Simulation summary

Within r²SCAN, trigonal TaWC [P3m1] is found to have an intrinsic resistivity at 300 K of 11.9 μΩ·cm.
tetragonal CaSi2 was studied in GGA-PBEsol, where its intrinsic resistivity at 300 K equals 27.5 μΩ·cm. In experiments on CaSi2 (3-layer polytype, R-3m), the resistivity is 33.2 μΩ cm (polycrystal, 273 K).
hexagonal Ti2CGa [P63/mmc] (keeping the Ti2CSn lattice) was studied in GGA-PBEsol, where its intrinsic resistivity at 300 K equals 16.4 μΩ·cm.
Within r²SCAN, TaN [P-62m] is found to have an intrinsic resistivity at 300 K of 11.2 μΩ·cm. Experimentally, it has a resistivity of 128 μΩ cm (ε).
Nb3Sb [Pm-3n] was studied in GGA-PBEsol, where its intrinsic resistivity at 300 K equals 62.9 μΩ·cm. When Nb3Sb (Pm-3n) is measured, the resistivity is 72 μΩ cm (single crystal, 300 K, four-probe ac).
Within r²SCAN, WVN2 [P-6m2] is found to have an intrinsic resistivity at 300 K of 16.5 μΩ·cm.
tetragonal LaCo2B2 [I4/mmm] was studied in GGA-PBEsol, where its intrinsic resistivity at 300 K equals 20.9 μΩ·cm. Experimentally, it has a resistivity of 70 μΩ cm (polycrystal, 300 K, DC four-probe).
Within GGA-PBEsol, hexagonal TiB2 [P6/mmm] (keeping the ZrB2 lattice) is found to have an intrinsic resistivity at 300 K of 12.3 μΩ·cm. Experiment gives unstrained TiB2 (C32 hexagonal, P6/mmm) a resistivity of 9 μΩ cm.
Within GGA-PBEsol, body-centered cubic W (biaxially strained by +1% in the (111) plane) is found to have an intrinsic resistivity at 300 K of 5.5 μΩ·cm. As measured, unstrained W (Im-3m) has a resistivity of 5.5 μΩ cm (293 K).
tetragonal TiTaW2 [P4mm] was studied in GGA-PBEsol, where its intrinsic resistivity at 300 K equals 17.0 μΩ·cm.
Within r²SCAN, K [Im-3m] is found to have an intrinsic resistivity at 300 K of 3.4 μΩ·cm. In experiments on K (Im-3m), the resistivity is 7.14 μΩ cm (300 K, electrical conductivity).
cubic ZrMo [Pm-3m] (keeping the TiMo lattice) was studied in GGA-PBEsol, where its intrinsic resistivity at 300 K equals 14.0 μΩ·cm.
Within GGA-PBEsol, body-centered cubic Nb (pressurized to 3 GPa) is found to have an intrinsic resistivity at 300 K of 15.6 μΩ·cm. Experiment gives Nb (bcc, Im-3m) at ambient pressure a resistivity of 14.6 μΩ cm (293 K).
Within GGA-PBEsol, ZrVB2 [P4/mmm] is found to have an intrinsic resistivity at 300 K of 9.7 μΩ·cm.
Within GGA-PBEsol, B2 TiRu (pressurized to 4.5 GPa) is found to have an intrinsic resistivity at 300 K of 4.8 μΩ·cm.
Within GGA-PBEsol, rhombohedral HfVMoC2 [R3m] is found to have an intrinsic resistivity at 300 K of 22.3 μΩ·cm.
B1 TiC was studied in GGA-PBEsol, where its intrinsic resistivity at 300 K equals 12.4 μΩ·cm. In the lab, it shows a resistivity of 60 μΩ cm (298 K).
Within r²SCAN, cubic Ca3SiN [Pm-3m] is found to have an intrinsic resistivity at 300 K of 61.2 μΩ·cm.
cubic ReO3 (-1.5% [110] uniaxial strain) was studied in GGA-PBEsol, where its intrinsic resistivity at 300 K equals 4.8 μΩ·cm. In the lab, unstrained ReO3 (Pm-3m) shows a resistivity of 10 μΩ cm (300 K).
trigonal NiCuSn2 [P-3m1] was studied in GGA-PBEsol, where its intrinsic resistivity at 300 K equals 6.5 μΩ·cm.
Within r²SCAN, hexagonal MoP (+1.6% [0001] uniaxial strain) is found to have an intrinsic resistivity at 300 K of 11.6 μΩ·cm.
δ-Al3Ni2 [P-3m1] (+3% uniaxial strain along [0001], other dimensions held) was studied in GGA-PBEsol, where its intrinsic resistivity at 300 K equals 5.6 μΩ·cm.
cubic Pt7Cu [Fm-3m] was studied in r²SCAN, where its intrinsic resistivity at 300 K equals 10.0 μΩ·cm.
rock-salt ScAs [Fm-3m] (at 8 GPa) was studied in GGA-PBEsol, where its intrinsic resistivity at 300 K equals 10.9 μΩ·cm. In experiments on ScAs (Fm-3m) at ambient pressure, the resistivity is 219 μΩ cm (powder, 300 K, four-lead).
AuCu3-type YIn3 [Pm-3m] (-4.5% biaxial strain in the (001) plane, other dimensions held) was studied in GGA-PBEsol, where its intrinsic resistivity at 300 K equals 9.4 μΩ·cm. Experimentally, unstrained YIn3 (Pm-3m) has a resistivity of 8 μΩ cm (single crystal, 295 K, four-wire resistance).
Within GGA-PBEsol, orthorhombic Ga [Cmce] (+1% [100] uniaxial strain) (remark: doubtful: the k-mesh, or the interpolation on it, may be too coarse) is found to have an intrinsic resistivity at 300 K of 13.4 μΩ·cm. As measured, unstrained Ga (Cmce) has a resistivity of 13.6 μΩ cm (298 K).
Within GGA-PBEsol, Nb2AlC MAX phase [P63/mmc] is found to have an intrinsic resistivity at 300 K of 16.3 μΩ·cm. Experimentally, it has a resistivity of 29 μΩ cm (300 K).
Within GGA-PBEsol, rock-salt ZrC [Fm-3m] is found to have an intrinsic resistivity at 300 K of 16.1 μΩ·cm. In the lab, it shows a resistivity of 42 μΩ cm (cubic (A1)).
Within r²SCAN, rhombohedral Y2C [R-3m] (pressurized to 6 GPa) is found to have an intrinsic resistivity at 300 K of 56.7 μΩ·cm. In the lab, Y2C (R-3m) at ambient pressure shows a resistivity of 446 μΩ cm (293 K).
trigonal HfZr2N3 [P-3m1] was studied in GGA-PBEsol, where its intrinsic resistivity at 300 K equals 12.3 μΩ·cm.
face-centered cubic Ir (+3% biaxial strain in (001), no Poisson relaxation) was studied in GGA-PBEsol, where its intrinsic resistivity at 300 K equals 6.2 μΩ·cm. In experiments on unstrained Ir (fcc, Fm-3m), the resistivity is 4.7 μΩ cm.
B2 LuAu [Pm-3m] was studied in GGA-PBEsol (remark: doubtful), where its intrinsic resistivity at 300 K equals 18.6 μΩ·cm.